First-principles data

Within r²SCAN, Tl4PbTe3 (space group I4/mcm) is found to have a lattice constant c of 13.319 Å. When it is measured, a = 8.841, c = 13.056 Å (tetragonal, X-ray diffraction). YAB (YAl3(BO3)4) (space group R32) was studied in r2SCAN+rVV10, where its lattice constant a equals 9.276 Å and its lattice constant c equals 7.194 Å. Experiment gives it a = 9.287, c = 7.243 Å (X-ray powder diffraction).